First-principles data

Calculations on CuGaAlF$_{7}$ in Cc with r2SCAN+D4 yield a volume of 12 Å³/atom.
With r2SCAN meta-GGA, we obtain for YSc$_{2}$Au$_{6}$ in Immm a volume of 19 Å³/atom.
With r2SCAN+rVV10, we obtain for nitrosyl hexafluoroarsenate in P1 a volume of 12 Å³/atom.
Calculations on Li$_{3}$Pt$_{4}$Ge in Cmmm with r2SCAN meta-GGA yield a volume of 13 Å³/atom.
With r2SCAN+rVV10, we obtain for Li$_{3}$Mg$_{2}$Cu$_{3}$Ge$_{3}$ in Imm2 a volume of 14 Å³/atom.
With HSE06 hybrid DFT, we obtain for Zn$_{2}$AlTaN$_{4}$ in I-4 a volume of 12 Å³/atom.
Calculations on scandium sesquitelluride in C2/m with optB86b-vdW yield a volume of 29 Å³/atom. Measurements on Sc2Te3 (Fddd) find a volume of 29.41 Å³/atom (298 K, diffraction).
Calculations on Y$_{4}$RuS$_{3}$ in Pm-3m with r2SCAN meta-GGA yield a volume of 22 Å³/atom.
With HSE06 hybrid DFT, we obtain for barium nickel trioxide in R-3m a volume of 13 Å³/atom. As measured, BaNiO3 (P63mc) has a volume of 13.20 Å³/atom (diffraction).
Calculations on KTl$_{3}$Te$_{2}$SeS in P2$_{1}$ with r2SCAN+rVV10 yield a volume of 30 Å³/atom.
With r2SCAN+rVV10, we obtain for ZnIrTe in F-43m a volume of 19 Å³/atom.
With r2SCAN+rVV10, we obtain for Nb$_{3}$As in Pm-3n a volume of 17 Å³/atom. Measurements on Nb3As (P42/n) find a volume of 17.22 Å³/atom (diffraction).
With r2SCAN+rVV10, we obtain for ScZrTi in P-6m2 a volume of 21 Å³/atom.
Calculations on hafnium zirconate in Pmma with r2SCAN meta-GGA yield a volume of 14 Å³/atom.
With r2SCAN+rVV10, we obtain for Nb5SiSb2 in Cmcm a volume of 18 Å³/atom.
Calculations on Ag$_{2}$AuIrS$_{4}$ in Pbam with r2SCAN meta-GGA yield a volume of 20 Å³/atom.
With HSE06+D3, we obtain for zinc monoiodide in P6$_{3}$/mmc a volume of 31 Å³/atom.
Calculations on Cs$_{6}$Cu$_{2}$Si$_{2}$Te$_{7}$Se in Pm with r2SCAN meta-GGA yield a volume of 42 Å³/atom.
With HSE06 hybrid DFT, we obtain for InGa$_{2}$N$_{3}$ in Cmc2$_{1}$ a volume of 13 Å³/atom.
Calculations on InAlTe2I2 in Pc with r2SCAN+rVV10 yield a volume of 37 Å³/atom.
With r2SCAN meta-GGA, we obtain for Cu$_{6}$ZnAl in Fm-3m a volume of 12 Å³/atom.
With HSE06 hybrid DFT, we obtain for BaLa2In2O7 in P42/mnm a volume of 15 Å³/atom. In experiments on it, the volume is 15.18 Å³/atom (diffraction).
With DFT (PBEsol), we obtain for La$_{6}$YCd in Fm-3m a volume of 32 Å³/atom.
Calculations on rock-salt thorium(IV) carbide with r2SCAN meta-GGA yield a volume of 19 Å³/atom.